First-principles data

compound	symmetry	system	functional	remark	result	measured
Ag3P11	Cm	-	AM05	-	enthalpy of formation -0.03 eV atom⁻¹	-
SrRu2O6	No. 162	[1-100]–[0001] shear strain: +2.25%	vdW-DF3-opt2	without LO-TO splitting	maximum zone-center phonon frequency (no LO-TO splitting) 649 cm⁻¹	unstrained SrRu2O6 (layered hexagonal, Ru honeycomb, P-31m): highest zone-centre phonon = 632.5 cm⁻¹ (powder, 300 K, polarized Raman)
YHfB4	No. 191	-	HSE06	-	calculated bandgap energy 0.00 eV	-
MnCo3	Pm-3m	-	r2SCAN	-	average volume per atom 11.7 Å³ per atom	-
Y2PdAg	No. 123	-	WC+SOC	doubtful	⟨vF⟩ 4.671 10⁵ m/s	-
Al2B3N5	No. 160	-2.25% (0001) biaxial strain, out-of-plane dimension fixed	HSE06	-	calculated bandgap energy 3.72 eV	-
La2PtAg3	No. 25	-	HISS	-	calculated bandgap energy 0.00 eV	-
TiNi2Pt2	C2/m	-	optPBE-vdW	-	enthalpy of formation -0.53 eV atom⁻¹	-
BaIn2O4	No. 182	-	PBEsol+D3(BJ)	-	enthalpy of formation -1.84 eV atom⁻¹	-
YZrP2	No. 166	-	PET-MAD-S 1.6 (machine-learned potential)	-	modulus of rigidity (Hill average) 57.74 GPa; E_Hill 145.5 GPa; c11 175.4 GPa; c12 51.41 GPa; c13 76.89 GPa; c33 147.8 GPa	-
NaClF6	No. 148	-	HSE06	-	calculated bandgap energy 4.17 eV	-
Li2HgSiSe4	I-42m	-	r2SCAN	-	calculated bandgap energy 1.60 eV	-